{"compound": "SrBiCuS3", "space_group": "Cmcm", "method": "DFT (PBE)", "calculated energy band gap [eV]": 1.50}
{"compound": "Si (elemental silicon)", "space_group": "C2/m", "measured": "Si (diamond cubic, Fd-3m): band gap 1.1 eV", "method": "DFT (r2SCAN)", "calculated energy band gap [eV]": 0.42}
{"compound": "ordered MoS0.5SeTe0.5", "space_group": "P3m1", "system": "(0001)-plane biaxial strain: +1%", "method": "GW (G₀W₀@LDA)", "remark": "doubtful", "calculated energy band gap [eV]": 0.66}
{"compound": "Cd4Se3Te", "space_group": "P3m1", "system": "-2.4% biaxial strain in the (0001) plane", "method": "DFT-LDA", "calculated energy band gap [eV]": 0.00}
{"compound": "Bi2InSbTe6", "system": "sheet", "method": "hybrid DFT (HSE06)", "calculated energy band gap [eV]": 1.02}
{"compound": "CdZnSnO4", "space_group": "Pmma", "system": "(001)-plane biaxial strain: +0.8%", "method": "DFT (PBE)", "calculated energy band gap [eV]": 0.40}
{"compound": "Hf3Ta2Se8Te2", "space_group": "P3m1", "system": "at 2 GPa", "method": "PBE+D3(BJ)", "calculated energy band gap [eV]": 0.00}
{"compound": "PdP2 (palladium diphosphide)", "space_group": "C2/c", "measured": "band gap 0.65 eV", "method": "GW (G₀W₀@PBE)", "remark": "doubtful", "calculated energy band gap [eV]": 0.87}